DFT results

With HSE06@PBE, we obtain for sodium nitrite in Imm2 a computed widest gap in the density of states around E$_F$ of 4.342 eV and a computed gap between the highest occupied and lowest unoccupied levels of 4.342 eV. In experiments on it, the optical gap is 3.22 eV (77 K, optical absorption onset).